Simulation summary

[r2SCAN] lanthanum yttrium oxide (LaYO3) (Ibca), (101) face: E_surf = 1.07 J m-2
[PBEsol] YPd2In (Fm-3m): cell volume per atom = 18.7 Å³ per atom
[r2SCAN+rVV10] spinel MnCr2O4: cell volume per atom = 10.5 Å³ per atom [experiment: volume = 10.72 Å³/atom (diffraction)]
[r2SCAN] sodium palladium boride (NaPd3B) (Pm-3m), (100) face: E_surf = 1.30 J m-2